First-principles data

DFT (PBEsol) predicts that K2NaCaF6 (Fm-3m) (at 6 GPa) (remark: without LO-TO splitting) has a maximum zone-center phonon frequency (no LO-TO splitting) of 515 cm^-1.
r2SCAN+rVV10 predicts that Ti8Fe2ZnCd (I4/mmm) has an E_form of -0.12 eV/atom.
optB88-vdW gives InAsSSe3 (P1) an E_form of -0.20 eV/atom.
evGW@r2SCAN predicts that MgZn3S3Te (P3m1) has a calculated electronic band gap of 1.84 eV.
hybrid DFT (HSE06) gives PbCd2ZnSe4 (Pm) a minimum first-shell coordination distance d_min of Zn of 2.451 Å and a longest center-to-vertex distance in the Zn coordination polyhedron of 2.580 Å.
DD-RSH-CAM predicts that Se2O (C2) has a calculated direct band gap of 3.122 eV.
optB86b-vdW predicts that In4Al2As3Sb3 (P3m1) (remark: doubtful: it includes the strain energy of another functional's geometry) has an E_form of -0.13 eV/atom.
SevenNet-0 (machine-learned potential) gives Zr2TiNbN4 (I4/mmm) a Voigt–Reuss–Hill shear modulus of 93.79 GPa, a Young's modulus E in the Hill approximation of 253.2 GPa, an elastic modulus C11 of 531.8 GPa, an elastic modulus C12 of 155.4 GPa, an elastic modulus C13 of 158.7 GPa and an elastic modulus C33 of 523.7 GPa.
DFT (r2SCAN) gives Sc2ZrGaO (P4/mmm) a c-axis resistivity–mean free path product of 15.69 10⁻¹⁶ Ω m².
r2SCAN+D3(BJ) gives Ba2LaNbO6 (C2/m) a total (electronic + ionic) dielectric constant of 44.4. Measurements on it find a static permittivity of 45 (Hakki-Coleman resonator).
PET-OMat-S (machine-learned potential) gives NbSb4 (C2/c) a bulk elastic modulus of 53 GPa.
r2SCAN+D3(BJ)-ATM gives C2N2 (dicyanogen) (Pbca) (pressurized to 3 GPa) an average volume per atom of 13.3 Å³/atom.
evGW@r2SCAN gives gamma-InSe (R3m) (-3% uniaxial strain along [1-100]) a calculated electronic band gap of 1.75 eV. Measurements on unstrained InSe (rhombohedral, R3m) find a band gap of 1.32 eV (indirect).
DFT (PBEsol) gives CsMgAgS2 (Cmme) (+3% biaxial strain parallel to (010), zero out-of-plane strain) (remark: without LO-TO splitting) a maximum zone-center phonon frequency (no LO-TO splitting) of 364 cm^-1.
DFT (r2SCAN) predicts that ZnS (P63mc) has a lowest ω_opt(Γ) (< 0 if imaginary) of 17.91 cm^-1, an orientationally averaged electronic relative permittivity εr,∞ of 5.427, an orientationally averaged refractive index in the long-wavelength limit of 2.330 and a double refraction (ne − no) of 0.002. In the lab, ZnS (phase not stated) shows an electronic permittivity of 5. In the lab, ZnS (wurtzite, P63mc) shows a size of the birefringence of 0.004 (single crystal, at 1400 nm). In the lab, ZnS (β, F-43m) shows a refractive index of 2.36 (single crystal, at 600 nm).
DFT (PBEsol) predicts that AuPd2Al4 (Cmmm) (remark: without LO-TO splitting) has a maximum zone-center phonon frequency (no LO-TO splitting) of 339 cm^-1.
hybrid DFT (HSE06) gives Hf2Si (dihafnium silicide) (I4/mcm) ((001) in-plane biaxial strain of +2.4%) a lowest ω_opt(Γ) (< 0 if imaginary) of 100.5 cm^-1.
DFT (PBEsol) predicts that Na4RaP2 (R-3m) (remark: doubtful) has an orientationally averaged electronic relative permittivity εr,∞ of 8.784 and an orientationally averaged refractive index in the long-wavelength limit of 2.964.
GFN1-xTB (tight binding) predicts that BeTe (F-43m) has an average volume per atom of 21.4 Å³/atom.
rigid-ion Morse (force field) gives Ca2ZnO3 (Immm) a lowest ω_opt(Γ) (< 0 if imaginary) of -146.5 cm^-1.
mBJ gives zircon-type BTaO4 a calculated direct band gap of 4.942 eV.
DFT (r2SCAN) gives ZrTiGe (I4/mmm) an ab-plane electron-phonon resistivity at 300 K of 39.98 micro-ohm cm, a phonon-induced electrical resistivity in the c direction at 300 K of 52.87 micro-ohm cm, an e-ph coupling constant of 0.573 and a mean free path le of conduction electrons at 300 K of 3.236 nm.
DFT (r2SCAN) gives ScAlN2 (P4/mmm) (-0.8% biaxial strain in the (001) plane) an average volume per atom of 9.9 Å³/atom.
PET-OMat-S (machine-learned potential) predicts that CdZn3Te4 (P-43m) (on the lattice of PbZn3Te4) has a lowest ω_opt(Γ) (< 0 if imaginary) of 47.44 cm^-1.
DFT (r2SCAN) predicts that Ta5Co (C2/m) has a lowest ω_opt(Γ) (< 0 if imaginary) of 108.9 cm^-1.
r2SCAN+D3(BJ) gives In2N (R-3m) (remark: without LO-TO splitting) a maximum zone-center phonon frequency (no LO-TO splitting) of 319 cm^-1.
DFT (LDA) predicts that As2Se3 (arsenic selenide) (P-3m1) has an average volume per atom of 22.2 Å³/atom. In the lab, As2Se3 (P21/c) shows a volume of 25.93 Å³/atom (diffraction).
DFT (PBEsol) predicts that Cd4ZnSTe4 (R3m) (-1.5% biaxial strain in the (11-20) plane) (remark: without LO-TO splitting) has a maximum zone-center phonon frequency (no LO-TO splitting) of 274 cm^-1.
PET-MAD-S 1.6 (machine-learned potential) predicts that CuPSe (Pnma) has an average volume per atom of 19.4 Å³/atom.
DFT (r2SCAN) gives SrFe2S4 (I4/m) (remark: without LO-TO splitting) a maximum zone-center phonon frequency (no LO-TO splitting) of 397 cm^-1.
DFT (PBEsol) gives Sc2HfN2 (Immm) an E_form of -1.64 eV/atom.
revM06 gives alpha-PbO2-type stannic oxide (Pbcn) a calculated electronic band gap of 5.45 eV. In the lab, SnO2 (Pbcn) shows a band gap of 3.74 eV (film, optical transmission).